First-principles data

FeTi2Ga2 [P4/mbm], -1.5% biaxial strain in the (001) plane by PET-OMat-S (machine-learned potential) → cell volume per atom 15 Å3/atom
Ba₂LuRuO₆ [No. 225] by optPBE-vdW → cell volume per atom 15 Å3/atom [experiment: volume = 14.15 Å³/atom (diffraction)]
KSnS₂ [No. 166] by PET-OMAD-S (machine-learned potential) → cell volume per atom 25 Å3/atom [experiment: volume = 24.89 Å³/atom (diffraction)]
Pb₂TiBiSe₆ [No. 148] by SevenNet-l3i5 (machine-learned potential) → cell volume per atom 29 Å3/atom
Co2FeNiS6 [R3], -0.75% uniaxial strain along [0001] by SevenNet-l3i5 (machine-learned potential) → cell volume per atom 14 Å3/atom
NaScSe₂ [No. 194] by TM → cell volume per atom 23 Å3/atom
CeReIn₅ [No. 123] by PBEsol → cell volume per atom 23 Å3/atom
SiC₂N₄ [No. 224], under biaxial strain of +2.4% in the (111) plane by PBEsol → cell volume per atom 21 Å3/atom
La₄Ag₃Au [No. 123], P = 2 GPa by BEEF-vdW → cell volume per atom 27 Å3/atom
HfV₄Mo [No. 65] by PBEsol → cell volume per atom 15 Å3/atom
Fe₄Pd₃Ni [No. 139], under biaxial strain of +0.8% in the (001) plane by EAM (force field) → cell volume per atom 13 Å3/atom
CaPbCu₄O₆ [No. 11] by r2SCAN+rVV10 → cell volume per atom 13 Å3/atom
Zr₃S₄Te₂ [No. 156], P = 4.5 GPa by rev-vdW-DF2 → cell volume per atom 23 Å3/atom
SrCa3Ge4O12 [Pm] by PBEsol → cell volume per atom 11 Å3/atom
C₄H₅N₃O₂ [No. 1], ε_[100] = +3%, uniaxial by HSE06+D3 → cell volume per atom 10 Å3/atom [experiment: unstrained C4H5N3O2 (P1): volume = 9.69 Å³/atom (105 K, diffraction)]
CdO [No. 186], P = 16 GPa by PET-MAD-S 1.6 (machine-learned potential) → cell volume per atom 13 Å3/atom [experiment: CdO (Fm-3m) at ambient pressure: volume = 12.95 Å³/atom (diffraction)]